GGA-PBEsol predicts that LaFe₂Ga intermetallic (P6₃/mmc) has a volume of 18.4 Å³/atom.
r²SCAN predicts that C₆H₂₈N₆S₆Si₂ (P1̄) has a volume of 10.4 Å³/atom.
r2SCAN+D3(BJ) predicts that the tantalum rhenium sulfide Ta₃ReS₈ (P6̄m2) (biaxially strained by +3% in the (0001) plane) has a density of states within about 0.4 eV of the Fermi level of 0.586 states/eV per atom, an energy relative to the unstrained cell of 28.48 meV/atom and a mean in-plane stress, positive in tension of 7.726 GPa.
HISS gives Rh₂CoPtAl₄ intermetallic (R3̄m) (biaxially strained by -2% in the (0001) plane) a net magnetic moment of 0.23 μB/atom.
r2SCANh predicts that HfZr3S6Se2 (R-3m) has a calculated smallest direct gap of 1.018 eV.
r2SCAN+D3(BJ) gives Ga3AlTeSe3 (P3m1) (+1.5% biaxial strain in the (0001) plane) an energy relative to the unstrained cell of 3.928 meV/atom and a mean in-plane stress, positive in tension of 1.626 GPa.
r²SCAN predicts that Rh₅Pt₄ intermetallic (I4/mmm) (ε_[110] = +1.5%, uniaxial) has a volume of 14.5 Å³/atom.
r²SCAN predicts that the calcium hafnium selenide Ca₂HfSe₄ (P2₁/m) has a mean electron effective mass of 0.58 m_e.
r²SCAN gives Ag₂HgSiSeTe₃ (Cm) (Cm configuration, 67% heteroatomic pairs) a lattice constant a of 9.020 Å, a lattice constant b of 8.759 Å, a lattice constant c of 7.512 Å, a density of 6.253 g/cm³ and a mean distance to the nearest neighbour of 2.529 Å.
DD-r2SCANH gives Lu3NbO7 (Pnma) a calculated smallest direct gap of 5.005 eV. Measurements on Lu3NbO7 (alloy, Fm-3m) find a band gap of 3.8 eV (absorption edge in optical transmission).
r2SCAN+rVV10 gives C₆Al₂Cl₁₀N₂S₄ (P1̄) a volume of 21.6 Å³/atom. Experiment gives it a volume of 22.63 Å³/atom (293 K, diffraction).
GGA-PBEsol gives HgMg₅Se₄Te₂ (P3m1) an elastic constant C33 of 65.13 GPa, an elastic constant C44 of 11.67 GPa, a Poisson's ratio (Hill average) of 0.364, a longitudinal speed of sound in a polycrystal of 3.774 km/s, a transverse speed of sound in a polycrystal of 1.746 km/s and an elastic Debye temperature of 191.0 K.
r²SCAN predicts that lutetium tantalate (LuTaO₄) (I4₁/amd) has a mean electron effective mass of 0.57 m_e.
r²SCAN predicts that Fe₃Pd₅ intermetallic (P4/mmm) (ε_[100] = -1.6%, uniaxial) has a net magnetic moment of 1.38 μB/atom.
HSEsol predicts that Ba₂CoZnO₂S₂ (P3m1) (biaxially strained by +2.4% in the (0001) plane) has a largest spin moment on one atom of 2.593 μB.
DFT-LDA predicts that FePbTeO₆ (P312) has a density of states within about 0.4 eV of the Fermi level of 0.363 states/eV per atom, a spin polarisation near the Fermi level of -97.64 % and a largest spin moment on one atom of 1.608 μB.
r2SCAN+D3(BJ) predicts that Ga₇AlSe₅S₃ (P3m1) (biaxially strained by +1.5% in the (0001) plane) has a volume of 23.9 Å³/atom.
MACE-MPA-0 (machine-learned potential) gives Ca₂AlGaSn₂H₂ (P3m1) a lowest optical phonon at the zone centre (negative if imaginary) of 42.03 cm⁻¹.
GGA-PBEsol predicts that the barium titanium tin oxide BaTi₂SnO₆ (P4/mmm) (remark: doubtful) has a mean electron effective mass of 0.61 m_e.
GGA-PBEsol predicts that Ti3PbO (Cmcm) has a volume of 15.1 Å³/atom.
r²SCAN gives Ag₂HgGeSeTe₃ (Aem2) (Cm configuration, 42% heteroatomic pairs) a density of 6.411 g/cm³, a mean distance to the nearest neighbour of 2.610 Å, a lattice constant a of 8.838 Å, a lattice constant b of 8.927 Å and a lattice constant c of 12.49 Å.
r²SCAN gives LaTiSbO₆ (P312) a calculated band gap of 3.46 eV.
mBJ predicts that Ag₂CdSnSe₂Te₂ (C2) has a hole mass (harmonic mean over directions) of 0.312 m_e.
DFT-LDA predicts that the zirconium vanadium tin selenide ZrV₂SnSe₈ (P3̄m1) (spins antiparallel between neighbouring (0001) planes) (remark: doubtful: it includes the strain energy of another functional's geometry) has an energy relative to the ferromagnetic start of -0.27 meV per V atom.
r²SCAN predicts that W₂AlPt intermetallic (Pmmm) has a density of states within about 0.2 eV of the Fermi level of 0.467 states/eV per atom and a mean Fermi velocity of 3.657 10⁵ m/s.
GGA-PBEsol predicts that MnRu₂PdCo₂ intermetallic (P4mm) (constrained to the MnFe₂PdCo₂ lattice) has a mean distance to the nearest neighbour of 2.441 Å and a mean distance from the Ru site to its first shell of neighbours of 2.598 Å.
GGA-PBEsol gives Sr2HfPtO6 (C2/m) (at 5 GPa) (remark: doubtful) a hole mass (harmonic mean over directions) of 3.264 m_e.
vdW-DF2 predicts that IrPb₂ intermetallic (Fm3̄m) has a bulk modulus of 64 GPa.
r²SCAN gives YRuPd (Imma) a formation energy of -0.54 eV/atom.
PET-OMat-S (machine-learned potential) predicts that Ni₈Sb₂P (C2/m) has a lowest optical phonon at the zone centre (negative if imaginary) of 65.34 cm⁻¹.
revTPSS gives Na6HgSn2 (C2/m) a density of states within about 0.2 eV of the Fermi level of 0.159 states/eV per atom.
DFT-LDA predicts that Ba₂SrY₃Ag₃Sn₃ (Imm2) (remark: doubtful: it includes the strain energy of another functional's geometry) has a formation energy of -0.43 eV/atom.